{"compound": "Co", "space_group": "Fm-3m", "method": "DFT-r2SCAN", "remark": "doubtful", "density of states within about 0.4 eV of the Fermi level [states/eV per atom]": 2.116}
{"compound": "Li2SnWS6", "space_group": "R3", "method": "DFT-PBEsol", "lattice constant a [Å]": 6.253, "lattice constant c [Å]": 18.70, "density [g/cm³]": 4.004, "mean distance to the nearest neighbour [Å]": 2.380}
{"compound": "CdAl4O7", "space_group": "C2/c", "system": "+1.2% [100] uniaxial strain", "method": "rSCAN", "remark": "doubtful", "hole mass (harmonic mean over directions) [m_e]": 1.603}
{"compound": "AuZnP3", "space_group": "C2/m", "system": "+3% [100] uniaxial strain, lateral dimensions fixed", "method": "DFT-PBEsol", "computed band gap [eV]": 0.0}
{"compound": "BaSrZr2O6", "space_group": "Fm-3m", "system": "in the BaSrRu2O6 lattice", "method": "DFT-PBEsol", "mean distance to the nearest neighbour [Å]": 2.136, "mean distance from the Zr site to its 6 nearest neighbours [Å]": 1.972}
{"compound": "rutile WO2", "method": "DFT-PBEsol", "remark": "doubtful", "density of states within about 0.2 eV of the Fermi level [states/eV per atom]": 0.247}
{"compound": "BaTiO2S", "space_group": "P4/mmm", "system": "pressure: 2.5 GPa", "method": "DFT-PBEsol", "computed smallest direct gap [eV]": 0.782}
{"compound": "LaYAl2O6", "space_group": "R32", "system": "+1.5% isotropic strain within the (10-10) plane", "method": "DFT-PBE", "remark": "doubtful: the cells may differ in a second way, such as a distortion that only some of them made, so their differences needn't come from the stated change", "energy relative to the unstrained cell [meV/atom]": 3.743, "mean in-plane stress, positive in tension [GPa]": 4.773}
{"compound": "SiC", "space_group": "Pmm2", "system": "-1.2% isotropic strain within the (010) plane", "method": "MEAM (force field)", "volume [Å³ per atom]": 10, "expt.": "unstrained SiC (R3m): volume = 10.34 Å³/atom (diffraction)"}
{"compound": "InTaO4", "space_group": "P-4m2", "system": "pressure: 2 GPa", "method": "DFT-PBEsol", "remark": "doubtful", "mean electron mass [electron masses]": 0.75}
{"compound": "Ti", "space_group": "Fm-3m", "method": "DFT (LDA)", "density of states within about 0.2 eV of the Fermi level [states/eV per atom]": 1.659, "mean Fermi velocity [10⁵ m/s]": 3.610}
{"compound": "ZnSiN2", "space_group": "R-3m", "method": "PET-OMat-S (machine-learned potential)", "bulk modulus [GPa]": 221}